DFT results

HSEsol gives NaLiBe2P2 (space group P-3m1) a conduction-band effective mass of 0.39 mₑ.
r²SCAN gives the tetragonal YScCu (110) surface (space group I4mm) (thickness t = 14.1 Å) an average nearest-neighbour interatomic distance of 2.720 Å, a film thickness t from the outermost nuclear positions of 11.99 Å and a minimum nearest-neighbour distance of 2.590 Å.
r²SCAN gives V substituting for Ta in Ta2Pd9Te (space group P4/mmm) (1 in 4) a density of states within about 0.4 eV of the Fermi energy of 0.417 states/eV per atom, a spin polarization near the Fermi level of 20.88 %, a total spin moment ms of the cell of 1.993 μ_B and a highest spin magnetic moment among all atomic sites of 1.903 μ_B.
LDA+U gives the tetragonal YBiV₂O₈ (100) surface (space group I4̄m2) (thickness t = 10.8 Å) a calculated band gap Eg of 2.95 eV. As measured, bulk Bi0.5Y0.5VO4 (alloy, I41/amd) has a band gap of 2.7 eV (diffuse reflectance onset).
GGA-PBEsol predicts that the (110) surface of RuCuAl3 (space group I4mm) (4.4 Å film) has a surface energy γ of 1.50 J/m^2.
PET-OMAD-S (machine-learned potential) gives hexagonal Ca₃PdAl₃Ge₂ (space group P6̄2m) a GH of 54.11 GPa, a VRH-averaged elastic modulus E of 129.2 GPa, an elastic stiffness c11 of 131.3 GPa, an elastic stiffness c12 of 31.20 GPa, an elastic stiffness c13 of 44.38 GPa and an elastic stiffness c33 of 132.1 GPa.
PET-OMat-S (machine-learned potential) predicts that P_As (site 1 of 2) in hexagonal dicobalt arsenide (Co₂As) (space group P6̄2m) (1/9 substitution) has a ΔE_sub of -1.44 eV.
DFT-LDA predicts that neutral Vac_Ti in a sheet of TiGeTe₄ (relative to the pure elements, supercell of 36 atoms) (remark: doubtful: it includes the strain energy of another functional's geometry) has a defect formation energy of 3.62 eV.
GGA-PBEsol gives MgZn3Pt6Si2 (space group R3m) an E_form of -0.54 eV per atom.
HSE predicts that Sn_Zr in monoclinic ZrGe₂N₄ (space group Cc) (1/4 substitution) has a calculated largest spacing between adjacent energy levels near the Fermi level of 2.504 eV and a calculated HOMO-LUMO gap of 2.504 eV.
GGA-PBEsol gives neutral Vac_Sb in orthorhombic In₇As₅Sb₂ (space group Immm) (relative to the pure elements, supercell of 28 atoms) a defect formation energy of 0.30 eV.
HSE predicts that scheelite lanthanum niobate has a cell parameter a of 5.394 Å, a lattice parameter c of 11.63 Å, a theoretical density of 5.805 g/cm^3, an average nearest-neighbour interatomic distance of 1.963 Å and a minimum nearest-neighbour distance of 1.855 Å. In the lab, LaNbO4 (monoclinic, C2/c) shows a density of 5.906 g/cm³ (powder, X-ray density, XRD unit cell).
GGA-PBEsol predicts that a neutral Au-on-Br antisite in Ca2AuO2Br (space group R-3m) (24-atom cell, from the pure elements) has a defect formation energy of 3.43 eV.
GGA-PBEsol gives the rhombohedral ordered Mg₀.₂Hg₀.₄Zn₀.₄Te (112̄0) surface (space group R3m) (thickness t = 8.9 Å) a CBM depth below vacuum of 3.92 eV.
GGA-PBEsol gives a (10-10) film of Mg5Cu (about 9 Å thick ({11-20} on the underlying hexagonal axes), with In for the outermost Mg) a WF of 4.10 eV.
HSE gives a (112̄0) slab of Ga₄AlN₂P₃ (with a thickness of about 7 Å, orientation given in the ordered crystal's own axes) a calculated band gap Eg of 2.00 eV.